DFT results

| compound | symmetry | case | theory | remark | computed band gap [eV] | expt. |
|---|---|---|---|---|---|---|
| Ag2HgSnS3Se | Cm | +2% uniaxial strain along [010] | hybrid DFT (HSE06) | - | 0.86 | - |
| Sr2OTe | P4/nmm | - | hybrid DFT (HSE06) | - | 2.84 | - |
| ordered Cd0.5Zn0.5Au | P4/mmm | - | WC | doubtful: it relaxed to a cell whose proportions differ from the given one's by over 8% | 0.00 | - |
| ordered AlSCl0.5Br0.5 | Cm | -1.2% (010) biaxial strain | HISS | - | 5.01 | - |
| AlInS3 | R32 | - | DFT (r2SCAN) | - | 2.09 | - |
| diyttrium triselenide | R-3c | using the La2Se3 cell parameters | hybrid DFT (HSE06) | - | 2.89 | - |
| GaAgMgSe2S | P1 | - | hybrid DFT (HSE06) | - | 1.60 | - |
| PdNb5 | Cmmm | +1% (010) biaxial strain | DFT (r2SCAN) | - | 0.00 | - |
| ordered Mg0.5Zn0.5O | P4/nmm | at 2 GPa | rMS-RPBEl | - | 2.07 | Mg0.5Zn0.5O (alloy, P63mc): band gap = 4.5 eV (film) |
| Cu2GeS3 | Imm2 | - | hybrid DFT (HSE06) | doubtful | 0.75 | Cu2GeS3 (Cc): band gap = 1.65 eV (powder, 295 K, quantum-efficiency edge) |
| ZnPt2Rh | C2/m | - | HSEsol | - | 0.00 | - |
| chalcopyrite copper indium ditelluride | - | -3% strain along the [100] axis, no transverse cell relaxation | r2SCAN+SOC | - | 0.30 | unstrained CuInTe2 (chalcopyrite, I-42d): band gap = 0.95 eV (298 K) |
| AlIn5N3P3 | P3m1 | applied [0001]–[1-100] shear of +1.8% | hybrid DFT (HSE06) | - | 0.00 | - |
| Mo2ZrN | P4/nmm | using the ZrNb2N cell parameters | DFT (r2SCAN) | - | 0.00 | - |
| Al3PAsSb | Cm | at 1 GPa | hybrid DFT (HSE06) | - | 1.45 | - |
| Li2CdCl2Br2 | Cmmm | - | r2SCAN+D4 | - | 3.78 | - |